With r²SCAN, we obtain for SrCdF4 (space group P4/mmm, no. 123) a formation energy of -3.34 eV per atom.
Calculations on the alpha-zirconium nitride bromide (001) surface with HSE06, with the vacuum from r2SCAN+rVV10 yield an ionisation energy by HSE06 of 7.11 eV and an electron affinity by HSE06 at the most stable face of 4.22 eV.
Calculations on the cubic Laves phase LaOs2 (111) surface with r²SCAN yield a work function of 2.35 eV.
With r2SCAN+rVV10, we obtain for Ba5W2O11 (space group Immm, no. 71) a density of 7.03 g/cm³, an energy above competing phases of 70 meV/atom and a cohesive energy of 6.23 eV/atom.
With VASP (PBEsol with hybrid band edges), we obtain for GaAs:Be ([Be] = 10^18.7 cm⁻³, growth temperature 900 °C, anion share 0) a log10 of the holes per cm³ of 18.70, an acceptor level of 0.0202 eV, a log10 of the compensating charge per cm³ of 14.78 and a supersaturation of -0.378 eV.
With r²SCAN, we obtain for Y4Ni3Si4 (space group P-6m2, no. 187) a formation energy of -0.67 eV per atom.
In experiments on LaFeGe3 (I4mm), the volume is 19.01 Å³/atom (295 K, diffraction). With r²SCAN, we obtain for LaFeGe3 (space group I4mm, no. 107) a volume of 19.2 Å³ per atom.
With PET-OMat, on slabs that it relaxed and DFT didn't, we obtain for MgAlB4 (space group P6/mmm, no. 191) a mean surface energy of the equilibrium shape, from slabs that a learned potential alone relaxed of 1.80 J/m², a share of the equilibrium shape on its main form of face, from slabs that a learned potential alone relaxed of 48 %, a flatness of the equilibrium shape, from slabs that a learned potential alone relaxed of 1.48, an elongation of the equilibrium shape, from slabs that a learned potential alone relaxed of 1 and a sphericity of the equilibrium shape, from slabs that a learned potential alone relaxed of 0.93.
With r²SCAN, we obtain for NaLiScO2F (space group P3m1) a computed band gap of 4.79 eV.
With r²SCAN, we obtain for TiGeSb (space group Pnma) a formation energy of -0.40 eV per atom.
Experiment gives InI (Cmcm) a density of 5.3 g/cm³ and a cohesive energy of 2.35 eV per atom. Calculations on InI (space group Fm-3m) with r²SCAN yield a density of 4.73 g/cm³, an energy above competing phases of 37 meV/atom and a cohesive energy of 2.33 eV/atom.
Calculations on CoAl12 (space group I4/mmm, no. 139) with r²SCAN yield a formation energy of -0.07 eV per atom.